MoAg in Cmmm, -2% biaxial strain in the (100) plane / DFT-PBE (remark: doubtful) / mean in-plane stress (negative in compression) -0.488 GPa
ferroelectric LiTaO3 in R3c / DFT (LDA) / calculated energy band gap 3.6 eV; vs measured: band gap = 4.7 eV
Co7Fe in P-6m2, +0.8% biaxial strain in the (0001) plane / DFT-PBEsol / lattice parameter along the a axis 4.949 Å / c lattice constant 3.977 Å / ρ_calc 9.219 g/cm3 / average nearest-neighbor distance ⟨d_NN⟩ 2.448 Å / minimum distance from Fe to its nearest neighbors 2.452 Å / maximum distance from Fe to its first-shell neighbors 2.475 Å
Ti3NbO8 in C2/m / revTPSS (remark: doubtful) / near-Fermi-level density of states (DOS, window half-width ≈ 0.4 eV) 0.336 states/eV per atom / spin polarization ratio near the Fermi energy 37.04 %
6H-SiC in P63mc / DFT-PBE / average volume per atom 11 A^3/atom; vs measured: volume = 10.36 Å³/atom (6-layer polytype, diffraction)
AlNiZr in P-62m, -4.5% biaxial strain in the (0001) plane, other dimensions held / PET-MAD-S 1.6 (machine-learned potential) / ΔE vs. the undeformed cell 58.59 meV atom⁻¹ / mean in-plane stress (negative in compression) -13.89 GPa
GaP in R-3m, +0.5% biaxial strain in the (11-20) plane / DFT-r2SCAN / ΔE vs. the undeformed cell 0.606 meV atom⁻¹ / mean in-plane stress (negative in compression) 0.947 GPa
HfSi3C4 in P3m1 / DFT-r2SCAN / average volume per atom 12 A^3/atom
ZrHfSi2O8 in Pm, on the lattice of HfZrTi2O8 / DFT-HSE06 / calculated direct band gap 6.022 eV
WO3 in P4/nmm, +1% uniaxial strain along [110] / PET-MAD-S 1.6 (machine-learned potential) / average volume per atom 14 A^3/atom; vs measured: unstrained WO3 (P4/nmm): volume = 13.83 Å³/atom (diffraction)
Sn6Mn6Mg in P6/mmm / DFT (LDA) / net magnetic moment μ 1.0 μB per atom
MoSSe in P-6m2, -1% uniaxial strain along [0001] / DFT (LDA) / average volume per atom 18 A^3/atom
Nb2LiNaO6 in R3, +1.5% biaxial strain in the (0001) plane / DFT-PBE (remark: doubtful) / directionally averaged hole effective mass (harmonic mean) 2.984 m₀
MnCoCSe in Pmn21 / DFT-PBEsol / average volume per atom 12 A^3/atom
SnAu2Te3 in Imm2 / PET-MAD-S 1.6 (machine-learned potential) / B_0 49 GPa
GaAl2As3 in P3m1, -1.2% biaxial strain in the (0001) plane / DFT-HSE06 / calculated direct band gap 2.112 eV
C15 Co2Nb, +1.5% biaxial strain in the (001) plane / DFT-PBE / ρ_calc 9.084 g/cm3 / average nearest-neighbor distance ⟨d_NN⟩ 2.506 Å / minimum distance from Nb to its nearest neighbors 2.763 Å / maximum distance from Nb to its first-shell neighbors 2.926 Å / strain perpendicular to the (001) plane -1.326 %
Au5Ag3 in I4/mmm, -1% biaxial strain in the (110) plane / SevenNet-l3i5 (machine-learned potential) / average volume per atom 18 A^3/atom
Al2CuRuNi2 in P-4m2, at 20 GPa / DFT-PBEsol / near-Fermi-level density of states (DOS, window half-width ≈ 0.2 eV) 0.744 states/eV per atom
HgCdSSe in Pmm2, +2.4% biaxial strain in the (001) plane / MS2 / calculated direct band gap 0.174 eV
Sr2BaO3 in P-3m1, -3% uniaxial strain along [0001] / rigid-ion Morse (force field) / average volume per atom 18 A^3/atom
ZnAu5 in R32 / DFT-PBEsol / near-Fermi-level density of states (DOS, window half-width ≈ 0.2 eV) 0.284 states/eV per atom
Si3GePb2 in F222 / DFT-PBE / near-Fermi-level density of states (DOS, window half-width ≈ 0.2 eV) 0.506 states/eV per atom
WMg in Cmmm, +1.5% biaxial strain in the (001) plane, other dimensions held / DFT-PBEsol (remark: without LO-TO splitting) / ω_max(Γ) 282 cm^-1
ZnMgAsCl, two-dimensional crystal, +1% biaxial strain in its plane / PBE+U (remark: doubtful) / CBM depth below vacuum 3.9 eV
fluorite-type Al2Pt, -2% biaxial strain in the (001) plane / DFT-PBEsol / minimum optical phonon frequency ω_min at the Γ point (imaginary modes negative) 247.0 cm^-1
La2CoNiSe6 in R-3 / MACE-MPA-0 (machine-learned potential) / average volume per atom 22 A^3/atom
Sr2HfNbO6 in P4/mmm, +1.5% uniaxial strain along [110] / PET-OMAD-S (machine-learned potential) / ΔE vs. the undeformed cell 2.816 meV atom⁻¹ / uniaxial tensile stress (negative in compression) 4.427 GPa
WMoS4, two-dimensional crystal, +3% biaxial strain in its plane / DFT-PBEsol (remark: without LO-TO splitting) / ω_max(Γ) 445 cm^-1
TiZrSn2O6 in P4/mmm, on the lattice of Pb2ZrTiO6 / DFT-PBEsol / average nearest-neighbor distance ⟨d_NN⟩ 2.146 Å / mean distance d_avg of the 12 nearest atoms from the Sn site 2.850 Å
Sr4ScNbSe8 in C2/m / DFT-PBEsol / average volume per atom 28 A^3/atom
PNbS4 in I-4, -2% biaxial strain in the (001) plane / DFT-r2SCAN / average volume per atom 25 A^3/atom